DFT results

[r²SCAN + spin-orbit coupling] Cs3KBi2O5 (Cm): VB spin splitting = 0.00 meV, spin-splitting energy ΔE (CB) = 96 meV, spin-splitting parameter α of the conduction band = 0.27 eV Å
[HSE06] BaAg2BiP (P4/nmm): calculated E_gap = 0.0 eV
[r²SCAN shifted to the HSE06 gap] Ba4ZnIr2O10 (Cmc21): static index of refraction (electronic only) = 2.61, electronic contribution to the dielectric constant = 6.81, refractive index at 589 nm = 2.12, static electronic birefringence = 0.461, birefringence at 589 nm = 0.303, absorption threshold for vertical transitions at α = 1 μm⁻¹ = 1.29 eV
[r2SCAN] Fe4Ir2AlSi (P-4m2): ⟨q_Bader⟩(Fe) = 0.29 e, ⟨q_Bader⟩(Ir) = -1.94 e, ⟨q_Bader⟩(Al) = 2.07 e, ⟨q_Bader⟩(Si) = 0.66 e
[r2SCAN] TiV5Sn2 (P-4m2): average Bader volume of Ti = 11.8 Å^3, average Bader volume of V = 13.9 Å^3, average Bader volume of Sn = 24.2 Å^3
[r2SCAN] ZrTiN2 (R-3m): ⟨q_Bader⟩(Zr) = 1.98 e, ⟨q_Bader⟩(Ti) = 1.82 e, ⟨q_Bader⟩(N) = -1.90 e
[r2SCAN] Cu15Zn4In (P4/mmm): Cu 3d orbital occupancy per atom = 9.8, occupied Cu 3d band center relative to the Fermi level = -3.24 eV, Zn 3d orbital occupancy per atom = 10, occupied Zn 3d band center relative to the Fermi level = -7.72 eV, In 5s orbital occupancy per atom = 1.3, occupied In 5s band center relative to the Fermi level = -6.57 eV
[r2SCAN] Ca4Ag2AuIn (R-3m): ΔHf = -0.5 eV/atom
[r2SCAN] Cr2Rh9Pt (P-1): average Bader volume of Cr = 9.8 Å^3, average Bader volume of Rh = 14.4 Å^3, average Bader volume of Pt = 16.4 Å^3
[r²SCAN+rVV10] MnSbSe2Cl (C2/m): volume per atom = 25 Å3/atom
[r²SCAN+rVV10] La6Bi2AsTe3 (C2/m) (remark: metallic, and in good metals electrons carry most of the heat): B/G = 1.84, longitudinal elastic wave velocity (vl) = 3.81 km s⁻¹, transverse elastic wave velocity vt = 2.14 km s⁻¹, average speed of sound = 2.38 km s⁻¹, Debye temperature = 219 K, minimal lattice thermal conductivity (k_min) = 0.43 W/m-K
[r2SCAN] SrAlB3O6F2 (P21/c): B0 = 64 GPa
[r2SCAN] Ra2Mg(BO3)2 (R-3m): volume per atom = 13 Å3/atom
[r²SCAN + spin-orbit coupling] CsTlSnSe3 (C2/m): VB spin splitting = 0.00 meV, spin-splitting parameter α of the valence band = 0.00 eV Å, spin-splitting energy ΔE (CB) = 0.00 meV, spin-splitting parameter α of the conduction band = 0.00 eV Å
[r2SCAN] SrY2F8 (C2): E(VB) − E(VB−1) = 0.17 eV
[r2SCAN] LuBi3O6 (R-3): ⟨q_Bader⟩(Lu) = 2.20 e, ⟨q_Bader⟩(Bi) = 1.89 e, ⟨q_Bader⟩(O) = -1.31 e
[r2SCAN] HP-Bi2O3: B0 = 42 GPa [experimental value: bulk modulus 32.8 GPa (equation of state from high-pressure diffraction)]
[r2SCAN] ZnSc6S5 (C2/m): imaginary dielectric function ε2 (interband only) at 0.5 eV = 33, imaginary dielectric function ε2 (interband only) at 0.75 eV = 28, imaginary dielectric function ε2 (interband only) at 1 eV = 27, imaginary dielectric function ε2 (interband only) at 1.25 eV = 25, imaginary dielectric function ε2 (interband only) at 1.5 eV = 20, imaginary dielectric function ε2 (interband only) at 2 eV = 11
[r²SCAN+rVV10] K2BaThSe4 (P2/m): average Bader volume of K = 22.5 Å^3, average Bader volume of Ba = 27.5 Å^3, average Bader volume of Th = 22.8 Å^3, average Bader volume of Se = 42.7 Å^3
[r²SCAN+U shifted to the HSE06 gap] K2VF5·H2O (C2/c): absorption threshold for vertical transitions at α = 1 μm⁻¹ = 6.95 eV, calculated absorption onset relative to the band gap = 3.37 eV, absorption threshold for vertical transitions at α = 10 μm⁻¹ = 7.47 eV, absorption coefficient at 589 nm from direct transitions = 0.00 per μm, ideal solar cell efficiency for a 0.5 μm thick absorber with direct absorption only = 0.1 %
[r2SCAN] ThTiSi3 (P63/mmc): lightness (L*) = 78, colour parameter a* = -1, CIE b* = 0.00, CIE 1976 a,b chroma = 1
[r2SCAN] Mg2FePd9 (P4/mmm) (remark: metallic, and in good metals electrons carry most of the heat): B/G = 3.22, longitudinal elastic wave velocity (vl) = 4.70 km s⁻¹, transverse elastic wave velocity vt = 2.20 km s⁻¹, average speed of sound = 2.48 km s⁻¹, Debye temperature = 300 K, minimal lattice thermal conductivity (k_min) = 0.84 W/m-K
[r2SCAN] Ni3VSeS3 (R3m): ΔHf = -0.7 eV/atom
[r2SCAN] MoAlSi (P3212): resistivity–mean free path product along the worst axis = 24.3 ×10⁻¹⁶ Ω m²